First-principles data

In the lab, TbVO4 (I41/amd) shows a = 7.177, c = 6.329 Å (diffraction). When terbium orthovanadate (I41/amd) is calculated with PBE+D3, the lattice constant a is 7.175 Å and the lattice constant c is 6.305 Å. When B12Ga3IK3S12Sm (P6322) is measured, a = 12.921, c = 9.318 Å (293 K, diffraction). When B12Ga3IK3S12Sm (P6322) is calculated with BEEF-vdW, the lattice constant a is 13.006 Å and the lattice constant c is 9.424 Å. In experiments on InPd2Zr (Fm-3m), a = 6.553 Å (polycrystal, powder X-ray diffraction). We ran optB86b-vdW on InPd2Zr (Fm-3m) and found that its lattice constant a is 6.574 Å. In the lab, BiClO2Pb (Cmcm) shows a = 5.627, b = 12.425, c = 5.575 Å (diffraction, on the paper's own axes). When perite (BiClO2Pb) is calculated with optB88-vdW, the lattice constant a is 5.682 Å, the lattice constant b is 12.474 Å and the lattice constant c is 5.633 Å. Experiment gives PdS2 (Pbca) a = 5.46, b = 5.541, c = 7.531 Å (powder, on the paper's own axes). When orthorhombic palladium disulfide is calculated with rev-vdW-DF2, the lattice constant a is 5.504 Å, the lattice constant b is 5.586 Å and the lattice constant c is 7.486 Å. As measured, Cu2Rb2S4Ti (P42/mcm) has a = 5.605, c = 13.154 Å (153 K, diffraction). When Cu2Rb2S4Ti (P42/mcm) is calculated with r²SCAN+rVV10, the lattice constant a is 5.553 Å and the lattice constant c is 13.148 Å. Experiment gives Rb2ZrF6 (P-3m1) a = 6.16, c = 4.82 Å (diffraction). We ran optB88-vdW on rubidium hexafluorozirconate (P-3m1) and found that its lattice constant a is 6.120 Å and its lattice constant c is 4.766 Å. Experiment gives YbPO4 (I41/amd) a = 6.816, c = 5.966 Å (tetragonal). We ran optB88-vdW on zircon-type ytterbium orthophosphate and found that its lattice constant a is 6.874 Å and its lattice constant c is 6.051 Å. In experiments on PbSO4 (Pnma), a = 8.48 Å (synchrotron powder XRD, on the paper's own axes). We ran optB88-vdW on anglesite (PbSO4) (Pnma) and found that its lattice constant a is 8.472 Å, its lattice constant b is 5.438 Å and its lattice constant c is 6.997 Å. When Ba3O15Sr2Ti5 (C2/m) is calculated with optB86b-vdW, the lattice constant a is 16.791 Å, the lattice constant b is 5.602 Å, the lattice constant c is 6.861 Å and the cell angle β is 105.80 degrees. Experimentally, ScAl3 (Pm-3m) has a = 4.103 Å (L12 ordered cubic, 300 K). We ran GGA-PBE on L12 ScAl3 (Pm-3m) and found that its lattice constant a is 4.106 Å. In the lab, EuS (Fm-3m) shows a = 5.969 Å (rock salt (NaCl type), ceramic, powder X-ray diffraction). When rock-salt EuS (Fm-3m) is calculated with vdW-DF3-opt2, the lattice constant a is 5.781 Å. Measurements on AlC3Ta4 (P63/mmc) find a = 3.08, c = 23.7 Å (MAX phase). When AlC3Ta4 MAX phase is calculated with revPBE+D3, the lattice constant a is 3.103 Å and the lattice constant c is 23.930 Å. When CrB2 (P6/mmm) is measured, a = 2.97, c = 3.074 Å (AlB2 type). When AlB2-type chromium diboride is calculated with r²SCANh, the lattice constant a is 2.973 Å and the lattice constant c is 3.107 Å. Measurements on ClO3PbV (Pnma) find a = 10.022, b = 5.288, c = 7.171 Å (single crystal, 153 K, single-crystal X-ray diffraction, on the paper's own axes). When ClO3PbV (Pnma) is calculated with r²SCAN, the lattice constant a is 10.188 Å and the lattice constant c is 7.184 Å. As measured, As2Br3Cd4 (Pa-3) has a = 12.625 Å (150 K, diffraction). When As2Br3Cd4 (Pa-3) is calculated with LAK, the lattice constant a is 12.992 Å.